First-principles data

r2SCAN+D3(BJ) gives a sheet of 1T-VTe2 (space group P-3m1) (4 layers) a theoretical band gap of 0.00 eV. HSEsol gives InP (110) (8.4 Å film) a theoretical band gap of 1.90 eV. As measured, bulk InP (F-43m) has a band gap of 1.35 eV (300 K). GLLB-SC gives α-cristobalite GeO2 a theoretical band gap of 6.06 eV. Experimentally, GeO2 (rutile, P42/mnm) has a band gap of 4.68 eV. HSE06@PBE gives an atomically thin sheet of CdTeMoO6 (space group P-42_1m, #113) (1 layer) a theoretical band gap of 4.65 eV. When bulk CdTeMoO6 (tetragonal, P-421m) is measured, the band gap is 3.59 eV. GGA-PBEsol predicts that Sn3Te2 (010) (space group P2_1/m, #11) (8.1 Å film) has a theoretical band gap of 0.00 eV. HSE06@PBE predicts that the (101) facet of stishovite (SiO2) (6.8 Å film) has a theoretical band gap of 6.37 eV. Measurements on bulk SiO2 (P42/mnm) find an optical gap of 8.75 eV (single crystal, 290 K, optical absorption threshold). HSEsol predicts that an atomically thin sheet of MnPTe3 has a theoretical band gap of 0.00 eV. HSE predicts that InBNP (11-20) (space group R3m, #160) (5.1 Å film) has a theoretical band gap of 0.64 eV.